First-principles data

Rb₃CuO₂ (P4₁2₁2) / r2SCAN+U / average volume per atom 23.3 Å³ per atom; vs measured: Rb3CuO2 (P21/c): volume = 23.79 Å³/atom (diffraction)
ZnGaGeN₃ (P2₁) / HSE06 / average volume per atom 11.4 Å³ per atom
NbSbO₄ (Pna2₁) / r2SCAN+rVV10 / average volume per atom 13.4 Å³ per atom; vs measured: volume = 13.47 Å³/atom (diffraction)
Li₂Ti₄O₉ (P3̄c1) / HSE06 / average volume per atom 10.0 Å³ per atom
CsInSi₇Te₁₂ (P1) / HSE06 / average volume per atom 47.1 Å³ per atom
Sr₃AuSi₅ (P6̄2m) / r2SCAN / average volume per atom 23.2 Å³ per atom
Zr₃C₂Cl₂ (P6₃/mmc) / r2SCAN / average volume per atom 17.3 Å³ per atom
Hf₃Ti₂B₈Sb (P6̄m2) / r2SCAN / average volume per atom 10.9 Å³ per atom
PbO (R3) / r2SCAN / average volume per atom 20.8 Å³ per atom; vs measured: PbO (P4/nmm): volume = 19.63 Å³/atom (78 K, diffraction)
GaSiAsSe (R3m) / r2SCAN+D4 / average volume per atom 23.8 Å³ per atom
hexagonal ZrO / r2SCAN / average volume per atom 12.9 Å³ per atom; vs measured: ZrO (Fm-3m): volume = 12.33 Å³/atom (diffraction)
HgCd₂BeTe₄ (Pmn2₁) / r2SCAN+rVV10 / average volume per atom 31.0 Å³ per atom
LiMoN₂ (R3m) / r2SCAN / average volume per atom 9.7 Å³ per atom
BaAu₂O₄ (I4₁/a) / r2SCANh / average volume per atom 15.2 Å³ per atom; vs measured: volume = 15.14 Å³/atom (diffraction)
Rb₂PtF₆ (P3̄m1) / r2SCAN0 / average volume per atom 16.1 Å³ per atom
ZnAu₂GeS₄ (P4̄) / r2SCAN / average volume per atom 29.0 Å³ per atom